Computed values

Tl₂O₂ClBr (#25) by HSE06+D3 → length of lattice vector a 3.729 Å, unit-cell parameter b 4.147 Å, cell parameter along the c axis 8.673 Å, theoretical density 6.885 g/cm^3, average nearest-neighbor distance 2.350 Å
TeO₂ (#15) by r2SCAN+D3(BJ) → length of lattice vector a 7.216 Å, unit-cell parameter b 4.942 Å, cell parameter along the c axis 5.250 Å, theoretical density 5.768 g/cm^3, average nearest-neighbor distance 1.918 Å, angle between the a and c axes of the conventional cell 101.0 deg [experimental value: TeO2 (paratellurite, P43212): density = 6.018 g/cm³ (X-ray)]
Al₃Cu₃Ir₂ (#156), (0001)-plane biaxial strain: +1% by r²SCAN → length of lattice vector a 4.205 Å, cell parameter along the c axis 7.588 Å, theoretical density 9.376 g/cm^3, average nearest-neighbor distance 2.472 Å, minimum first-shell coordination distance d_min of Ir 2.428 Å, longest Ir bond length in the first coordination shell 2.775 Å
Cu₅NiPt₄ (#123) by r²SCAN → length of lattice vector a 2.748 Å, cell parameter along the c axis 17.23 Å, theoretical density 14.76 g/cm^3, average nearest-neighbor distance 2.578 Å, minimum first-shell coordination distance d_min of Cu 2.449 Å, longest Cu bond length in the first coordination shell 2.980 Å
Sn₂Pb₃SSe₄ (#160), (0001)-plane biaxial strain: -4.5% by r²SCAN → length of lattice vector a 4.102 Å, cell parameter along the c axis 55.08 Å, theoretical density 7.493 g/cm^3, average nearest-neighbor distance 2.972 Å, minimum first-shell coordination distance d_min of Se 2.962 Å, longest Se bond length in the first coordination shell 3.053 Å
Ti₂ZrSi₂ (#127), uniaxially strained by -3% along [001] by r²SCAN → length of lattice vector a 6.982 Å, cell parameter along the c axis 3.289 Å, theoretical density 5.036 g/cm^3, average nearest-neighbor distance 2.566 Å, minimum first-shell coordination distance d_min of Zr 2.772 Å, longest Zr bond length in the first coordination shell 3.289 Å
InSnBi (Pnma), +1% biaxial strain in the (010) plane by r²SCAN → length of lattice vector a 9.765 Å, unit-cell parameter b 3.255 Å, cell parameter along the c axis 11.26 Å, theoretical density 8.210 g/cm^3, average nearest-neighbor distance 3.191 Å, minimum first-shell coordination distance d_min of Bi 3.160 Å
SrAuSn2 (Cmcm), -2% uniaxial strain along [100] by r²SCAN → length of lattice vector a 4.614 Å, unit-cell parameter b 20.30 Å, cell parameter along the c axis 4.687 Å, theoretical density 7.898 g/cm^3, average nearest-neighbor distance 2.928 Å, minimum first-shell coordination distance d_min of Au 2.675 Å
Co₇Mn₆ (#166) by GGA-PBEsol (remark: doubtful: the run may have ended in a false, metastable or unconverged electronic or spin state) → length of lattice vector a 4.554 Å, cell parameter along the c axis 24.25 Å, theoretical density 8.486 g/cm^3, average nearest-neighbor distance 2.310 Å, minimum first-shell coordination distance d_min of Co 2.241 Å, longest Co bond length in the first coordination shell 2.730 Å
C₃H₃N₃S₃ (#2), 2 GPa by r2SCAN+D3(BJ) → length of lattice vector a 6.969 Å, unit-cell parameter b 8.693 Å, cell parameter along the c axis 11.03 Å, theoretical density 2.039 g/cm^3, average nearest-neighbor distance 1.265 Å, minimum first-shell coordination distance d_min of H 1.024 Å [experimental value: C3H3N3S3 (P-1): a = 6.969, b = 8.807, c = 11.356 Å (single crystal, 173 K, single-crystal X-ray diffraction, on the paper's own axes)]
Ga₂Co₄MnV (#166), (0001)-plane biaxial strain: +3% by r²SCAN → length of lattice vector a 4.158 Å, cell parameter along the c axis 39.27 Å, theoretical density 8.151 g/cm^3, average nearest-neighbor distance 2.414 Å, minimum first-shell coordination distance d_min of V 2.352 Å, longest V bond length in the first coordination shell 2.552 Å
AlPt₂Mg (#123) by r²SCAN → length of lattice vector a 2.907 Å, cell parameter along the c axis 7.075 Å, theoretical density 12.26 g/cm^3, average nearest-neighbor distance 2.659 Å